Compound & Symmetry & System & Functional & Volume per atom [Å³/atom] & measured \\
\hline
BaCd2P2 & P-3m1 & - & DFT (PBEsol) & 25 & - \\
CsCl-type MgPd & Pm-3m & -1% biaxial strain in the (001) plane & PET-OMAD-S (machine-learned potential) & 16 & unstrained MgPd (Pm-3m): volume = 15.19 Å³/atom (diffraction) \\
Cu3AlRh2O6 & C2/m & - & DFT (PBEsol) & 11 & - \\
LiYSe2 & R-3m & - & DFT (PBEsol) & 22 & - \\